Calculated properties

[r2SCAN+rVV10] As1 Ge1 O6 Tl1(11-22) surface (P312, no. 149), atoms: as cut: ionization potential (semilocal DFT) = 8.40 eV, electron affinity Eea calculated with a semilocal XC functional = 7.01 eV
[an estimate of Ce³⁺'s light (PBEsol ΔSCF and a learned potential's force constants, scaled to measurement)] Y2SiO4S (Pbcm): estimated photon energy of 5d → 4f emission from trivalent cerium = 3.32 eV
[the study of doping limits (r2SCAN+rVV10, against HSE06's band edges)] ordered Hg0.5Cd0.25Zn0.25Te (I-42m, no. 121): VBM-referenced Fermi energy at the hole-doping limit = -0.34 eV, n-type doping limit below the conduction band minimum = -0.14 eV
[r²SCAN] Na2 O7 W2 (P21/c, no. 14): ρ_calc = 5.85 g/cm3, signed distance to the hull of all other phases (positive above) = 45 meV per atom, energy of cohesion = 5.75 eV atom⁻¹
[r²SCAN] Cu7 Na6 O14(10-1) surface (C2/m, no. 12): surface energy per unit area = 0.29 J/m^2
[r²SCAN] Nb2 S4 V1 (Pnnm, no. 58): volume per atom = 17.3 Å^3/atom
[r²SCAN] Hf5 N3 Zr1 (C2/m, no. 12): magnetic moment = 0.00 Bohr magnetons per atom
[r²SCAN] Hf1 O8 Pb3 (P2, no. 3): heat of formation = -1.65 eV atom⁻¹
[HSE06] Mn1 Rb1 Te3 Y1 (Cmcm, no. 63): calculated smallest direct band-gap energy Eg,dir = 2.32 eV
[HSE06] Lu2PaNpO8 (I-4m2): calculated smallest direct band-gap energy Eg,dir = 2.85 eV, ρ_calc = 10.64 g/cm3, signed distance to the hull of all other phases (positive above) = 34 meV per atom
[r²SCAN] LaIrO3 (Pnma): r2SCAN full-QHA average linear CTE at 300 K = 6.5 ×10⁻⁶ K⁻¹, absolute ratio of negative- to positive-Grüneisen mode contributions to thermal expansion at 300 K, calculated with r²SCAN = 0.00 %
[r²SCAN] K2 O7 Sn3(001) surface (Pnma, no. 62): IP = 5.35 eV
[r²SCAN] Al2 F1 La1 O5 Sr1 (Cmcm, no. 63): modulus of rigidity = 119 GPa, Young's modulus = 293 GPa
[r²SCAN] B1 Li2 Pd2 (P4/mbm, no. 127), face: (0 0 1): area-weighted mean surface energy from the Wulff construction = 1.21 J/m^2, largest {hkl} Wulff area fraction = 31 %, equilibrium morphology flatness = 1.54, Wulff shape elongation = 1, degree of sphericity of the equilibrium crystal habit = 0.93, energy of formation for a particle 5 nanometres in size = -0.256 eV atom⁻¹
[r²SCAN] B2 Li1 O6 Ta1 (R-3, no. 148): calculated electronic band gap = 4.59 eV
[r²SCAN] Ag1 F4 Li1(110) surface (I4/mcm, no. 140) (remark: perhaps lowered by a distortion): surface energy per unit area = 0.26 J/m^2
[HSE06] alpha-Al2S3 (P61, no. 169), without spin polarization: calculated smallest direct band-gap energy Eg,dir = 3.99 eV, ρ_calc = 2.26 g/cm3 [experiment: Al2S3 (P61): band gap 4.1 eV, density 2.32 g/cm³ (single crystal)]
[r²SCAN] YbCoGe2 (Cmcm): bulk modulus B0 = 100 GPa
[r2SCAN+U] Mg1 Ni7 O16 Si4 (R-3m, no. 166): heat of formation = -2.19 eV atom⁻¹
[r2SCAN+rVV10] B1 F24 P7 Pt2(110) surface (Pm, no. 6): surface energy per unit area = 0.09 J/m^2
[r2SCAN+rVV10] As2 Cd1 O6 (P63/mcm, no. 193): modulus of rigidity = 57 GPa, Young's modulus = 152 GPa
[r²SCAN] As3 Ge4 Ru3 (Im-3m, no. 229): magnetic moment = 0.00 Bohr magnetons per atom
[r²SCAN] KIn4 (I4/mmm), (112) surface: electron work function = 3.59 eV
[r²SCAN] As2 Mn2 O7 (C2/c, no. 15): magnetic moment = 0.00 Bohr magnetons per atom